First-principles data

[r2SCAN] Zr3Cu4Si2 (P-62m): calculated band gap = 0.00 eV
[HSE06@PBE] Cs5RbCl6 (P-3m1): calculated band gap = 6.31 eV
[LDA] 2H delafossite CuInO2: calculated band gap = 0.29 eV
[mBJ] tetragonal NaNbO3 (P4/mbm): calculated band gap = 2.61 eV; vs expt.: NaNbO3 (Pbcm): band gap = 3.48 eV
[HSE06] 2H-WTe2 (P63/mmc): calculated band gap = 1.20 eV; vs expt.: WTe2 (1T' monolayer, Pmn21): band gap = 0.06 eV (monolayer, film, doped, ARPES)
[HSE06@PBE] α-GeSe, two-dimensional structure, thickness of 3 layers: calculated band gap = 1.39 eV; vs expt.: GeSe (Pnma): band gap = 1.26 eV (nanostructure, 4 layers, diffuse reflectance)
[PBE] Si2GeO6 (C2): calculated band gap = 4.41 eV
[AM05] CdZn2S2Se (Imm2), (100) slab, 5.9 Å thin film: calculated band gap = 2.23 eV
[HSE06@PBE] ZnGaPS (R3m): calculated band gap = 2.78 eV
[vdW-DF-cx] L12 NbCo3: calculated band gap = 0.00 eV
[PBEsol] Hf3Zr2SnO2 (C2): calculated band gap = 0.00 eV
[WC] brookite TiO2 (Pbca), (010) surface, 4.6 Å film: calculated band gap = 3.27 eV; vs expt.: bulk TiO2 (brookite, Pbca): band gap = 3.2 eV (direct)
[HSE06] InAlPSb (P3m1), (11-20) surface, 8.5 Å film: calculated band gap = 2.01 eV
[HSE06] BaHfN2 (R3m), (11-20) slab, 9.1 Å thin film: calculated band gap = 1.21 eV; vs expt.: bulk BaHfN2 (P4/nmm): band gap = 2.17 eV (polycrystal, optical absorption edge)
[PBE] Ti4CS (I-4m2): calculated band gap = 0.00 eV
[LDA] C49-TiSi2, (001) slab, 9.0 Å thin film: calculated band gap = 0.00 eV; vs expt.: bulk TiSi2 (C49, Cmcm): band gap = 0 eV (metallic, no gap)